- monoclinic Sc3Te2S2 (No. 12): r2SCAN meta-GGA volume 23.8 Å³ per atom
- trigonal HgIn2Se2 (No. 164): r2SCAN+rVV10 formation energy -0.48 eV per atom
- YScTe3Se (P-1), temperature: 600, bands: hse06, carriers: electrons, doping: 19: strained cells' stresses (r2SCAN) longitudinal modulus, as AMSET was given it 68 GPa
- trigonal ScWMoB6 (No. 156): r2SCAN meta-GGA bulk modulus 271 GPa
- hexagonal Sc4O2S3 (No. 194): r2SCAN, from the optical spectrum plasma energy of the free electrons 2.25 eV
- tetragonal potassium uranate (No. 139): HSE06, with r2SCAN's spin-orbit correction computed band gap in the photodiode 3.42 eV
- Fe5Co4Al (P4/mmm): r2SCAN meta-GGA largest atomic moment 3.02 μB, magnetisation 2.04 T, size of the spin polarisation at Fermi level 7 %, lead of parallel spins over the best other order 5 meV per magnetic atom
- hexagonal LuCuO2 (No. 194): r2SCAN+U density 7.74 g/cm³, energy above competing phases 24 meV/atom
- MgTe (P63/mmc): r2SCAN+rVV10 formation energy -1.00 eV per atom; vs observed: MgTe (wurtzite, P63mc): formation enthalpy = -209.3 kJ/mol, or -1.085 eV/atom (298 K)
- orthorhombic La6Ir3O (No. 36): r2SCAN meta-GGA phonon-limited resistivity at 300 K along the best direction in r2SCAN 209.01 μΩ cm
- ScIn5Se3S6 (P63cm): TASK computed excess of the least direct gap over the band gap in TASK 0.09 eV
- orthorhombic BeSiO3 (No. 72): a fit to the RPA's screening (on r2SCAN's bands) inverse range of the screening 1.42 Å⁻¹
- monoclinic Lu2Cu3FeO6 (No. 12), temperature: 300, grain: 50: Boltzmann equation in the hybrid HSE06 (remark: without scattering by spins) mean lattice thermal conductivity at 300 K by the Boltzmann equation in HSE06 12.95 W/(m K), lattice thermal conductivity in its worst direction at 300 K by the Boltzmann equation in HSE06 9.82 W/(m K), ratio of the best direction's lattice thermal conductivity to the worst's at 300 K by the Boltzmann equation in HSE06 1.92, mean lattice thermal conductivity in HSE06 at 300 K in grains of 50 nm 4.1 W/(m K)
- orthorhombic RbAg3Au2 (No. 63): phonons alone in r2SCAN, at 300 K mean free path of electrons at 300 K in r2SCAN 20.7 nm
- MgCd2ZnSb4 (Pc), temperature: 600, bands: hse06, carriers: electrons, doping: 19: AMSET without the carriers' screening of phonons (r2SCAN's bands fitted to HSE06's, with spin-orbit coupling) mobility of electrons at 600 K by AMSET 188 cm²/(V s), mobility of electrons at 600 K by AMSET along the second-best axis 197 cm²/(V s), share of polar phonons in the pure crystal's scattering of electrons at 600 K 95 %, rate at which polar phonons scatter electrons in the pure crystal at 600 K 36.1 per ps, mobility with 10¹⁹ electrons per cm³ at 600 K by AMSET 161 cm²/(V s), conductivity with 10¹⁹ electrons per cm³ at 600 K by AMSET 258 S/cm
- tetragonal Li3B5O8(OH)2 (No. 92): r2SCAN meta-GGA formation energy -2.37 eV per atom; vs observed: Li3B5O8(OH)2 (I): formation enthalpy = -4724.1 kJ/mol, or -2.4481 eV/atom
- rhombohedral Fe3O2(O2)3 (0001) (No. 166): r2SCAN meta-GGA surface energy 0.55 J/m²
- monoclinic TiNbVO6 (No. 4): r2SCAN meta-GGA (remark: without LO-TO splitting) highest zone-center phonon 822 cm⁻¹
- Os3Al2Ge2Si (P-4n2): HSE06 hybrid DFT magnetic moment 0.00 μB per atom
- hexagonal InMoSe2 (No. 194): DFT (PBEsol) magnetic moment 0.00 μB per atom
- orthorhombic Zr3SnO8 (No. 47): a calculation of effective masses (r2SCAN on HSE06's structure, without spin-orbit coupling) holes' distance to the next band at their edge 0.60 eV
- orthorhombic VGaSi (No. 63): r2SCAN+D4 shear modulus 119 GPa, Young's modulus 286 GPa
- monoclinic aluminum monosulfide (No. 10): HSE06 hybrid DFT computed least direct gap 2.68 eV
- rhombohedral NaYMgTeSe2 (No. 160): HSE06 hybrid DFT computed band gap 2.12 eV
- orthorhombic Mn8GeSbTe4 (No. 65): r2SCAN meta-GGA density 5.22 g/cm³, energy above competing phases 66 meV/atom, cohesive energy 3.31 eV/atom, states at Fermi level 0.34 per eV per atom
- rhombohedral TiV2O7 (No. 148): r2SCAN+U+rVV10 formation energy -2.57 eV per atom
- MgSn2WO6 (R3): r2SCAN meta-GGA shear modulus 21 GPa, Young's modulus 50 GPa
- rhombohedral Bi2Te3 (R-3m): phonons at Γ and the response to a field (r2SCAN+rVV10) static permittivity, as AMSET was given it 73.5, polar phonon's effective energy 16 meV
- Ti3Sb (Pm-3n): DFT (PBEsol) bulk modulus 130 GPa
- orthorhombic Zn3Ga4N6 (No. 58): HSE06, intrinsic part, bands filled at 300 K spin Hall conductivity in HSE06 1 ħ/e S/cm, spin Hall conductivity in HSE06 with the spin along its own flow 0 ħ/e S/cm
- monoclinic sodium disilicate (No. 14): r2SCAN meta-GGA volume 13.5 Å³ per atom; vs observed: volume = 12.80 Å³/atom (diffraction)
- orthorhombic CaSbS2F (No. 29), without spin polarization: r2SCAN+rVV10 density 3.90 g/cm³, cohesive energy 4.36 eV/atom